First-principles data

Compound	Space group	Theory	Remark	Highest-frequency Γ mode without LO–TO splitting [cm^-1]	lab value
schafarzikite (FeSb2O4)	-	PBEsol, harmonic, on the crystal relaxed again in that	without LO-TO splitting	618	highest zone-centre phonon 709 cm⁻¹ (polarised Raman)
ilmenite NiTiO3	R-3, No. 148	LAK	without LO-TO splitting	699	highest zone-centre phonon 705 cm⁻¹ (powder, Raman spectroscopy)
bismuthinite (Bi2S3)	-	LAK	without LO-TO splitting	306	-
ZnSe	-	optB88-vdW	without LO-TO splitting	198	highest zone-centre phonon 207 cm⁻¹ (zincblende, Raman scattering)
LiF	-	vdW-DF3-opt2	without LO-TO splitting	305	highest zone-centre phonon 305.2 cm⁻¹
1T-PtS2	-	HSE06+D3	without LO-TO splitting	360	PtS2 (P-3m1): highest zone-centre phonon 343 cm⁻¹ (film, Raman)
Ta3N5	Cmcm, No. 63	r2SCAN+rVV10	without LO-TO splitting	905	Ta3N5 (orthorhombic Ta3N5, Cmcm): highest zone-centre phonon 910 cm⁻¹ (film, 300 K, Raman spectroscopy)
cubic SrCl2	-	B3LYP	without LO-TO splitting	173	-
hcp Mg	P63/mmc	HSEsol	without LO-TO splitting	264	highest zone-centre phonon 7.23 THz (hcp, 290 K, Γ3+ mode, from force-constant fit to measured phonon data)
scheelite SrWO4	I4_1/a, No. 88	LAK	without LO-TO splitting	935	highest zone-centre phonon 921 cm⁻¹ (room-temperature Raman scattering)
elpasolite Cs2NaFeCl6	-	vdW-DF3-opt2	without LO-TO splitting	283	highest zone-centre phonon 299.7 cm⁻¹ (single crystal, 110 K, polarised Raman scattering)
rock-salt BaO	Fm-3m	HSEsol	without LO-TO splitting	106	highest zone-centre phonon 146 cm⁻¹ (infrared TO mode)
zinc-blende AlP	F-43m, No. 216	r2SCAN0	without LO-TO splitting	449	zone-centre TO phonon 440 cm⁻¹ (zincblende)
Ba2CuTeO6	C2/m, No. 12	revPBE+D3	without LO-TO splitting	647	-
B1 NaF	-	HSE06	without LO-TO splitting	238	highest zone-centre phonon 250.5 cm⁻¹
TiS3	P2_1/m, No. 11	revPBE	without LO-TO splitting	550	highest zone-centre phonon 559 cm⁻¹ (298 K, Ag mode, Raman)